Computed values

ZrSiSe (space group P4/nmm)
functional: r²SCAN+rVV10
mean atomic volume: 19 Å³ per atom
measured: volume = 18.30 Å³/atom (diffraction)

Li<sub>2</sub>Se (space group P4/nmm)
functional: r2SCAN meta-GGA
mean atomic volume: 17 Å³ per atom
measured: Li2Se (Fm-3m): volume = 18.05 Å³/atom (diffraction)